Calculated properties

Task: estimate the PBE+D3 result for 2H-SiC in P63mc.
Answer: orientationally averaged electronic relative permittivity ε_r,∞ 7.056, directionally averaged long-wavelength refractive index 2.656 and birefringence Δn (n_e − n_o) 0.069
In the lab, SiC (P63mc) shows an electronic permittivity of 6.84 (along c, long-wavelength limit of Cauchy fit to measured indices) and a refractive index of 2.6686 (2H, at 500 nm). In the lab, SiC (phase not stated) shows a size of the birefringence of 0.043 (visible).

Task: estimate the DFT (PBEsol) result for Li2CdSnSi2 in R3m.
Answer: ρ 4.218 g cm⁻³, mean distance to the closest neighbouring atom 2.605 Å, length of lattice vector a 4.375 Å, c lattice constant 21.46 Å and average of the 8 shortest interatomic distances from the Si site 2.682 Å

Q: What does DFT (r2SCAN) give for Al₅As₃GaN₃ in P3m1, #156?
A: The bulk modulus K is 108 GPa.

Task: estimate the DFT (PBE) result for ordered Mg₀.₅Zn₀.₅O in Pm, #6 (-2% biaxial strain in the (010) plane).
Answer: length of lattice vector a 5.579 Å, cell length b 3.371 Å, c lattice constant 10.25 Å, ρ 4.194 g cm⁻³, mean distance to the closest neighbouring atom 1.981 Å and minimum distance from Zn to its nearest neighbors 1.988 Å